Calculated properties

[PBEsol] trigonal Al₆C₃SeS₂ (101̄0) (space group #157), t_film = 5.2 Å: VBM depth below vacuum = 4.56 eV
[optB86b-vdW] tetragonal PbF₂ (001) (space group #92), t_film = 8.0 Å: VBM depth below vacuum = 6.65 eV
[PBEsol] TiO2 (space group Pnma), (001) surface, 18.1 Å film: VBM depth below vacuum = 6.65 eV [lab value: TiO2 (P42/mnm): ionisation energy 7.36 eV (single crystal, (001) face, photoelectron spectroscopy)]
[PBEsol] rock-salt NaCl (space group Fm-3m), (110) surface, 21.8 Å film: VBM depth below vacuum = 6.24 eV [lab value: NaCl (Fm-3m): ionisation energy 9 eV]
[TPSS] brucite H₂MgO₂ (space group #164), 2D form, 4L: VBM depth below vacuum = 4.42 eV
[PBEsol] half-Heusler ScPdSb (110), t_film = 8.9 Å: VBM depth below vacuum = 3.88 eV
[PBE+D3] monoclinic Bi₂Sb₂STe₅ (space group #6), 2D form, 1L nanosheet (remark: doubtful): VBM depth below vacuum = 5.35 eV
[PBE+D3(BJ)] orthorhombic HgZn₂Se₃ (100) (space group #44), t_film = 8.2 Å: VBM depth below vacuum = 5.53 eV
[PBE] Ga3As2Sb (space group Imm2), (100) surface, 4.1 Å film: VBM depth below vacuum = 4.93 eV
[LDA] trigonal MgZnO₂ (112̄0) (space group #156), t_film = 6.5 Å: VBM depth below vacuum = 6.07 eV
[PBE] rock-salt PbTe (110) (space group #225), t_film = 4.6 Å: VBM depth below vacuum = 4.76 eV [lab value: PbTe (Fm-3m): ionisation energy 5 eV (photoemission threshold)]
[PBEsol+D3] trigonal MgZn₃S₂Se₂ (112̄0) (space group #156), t_film = 8.0 Å: VBM depth below vacuum = 5.94 eV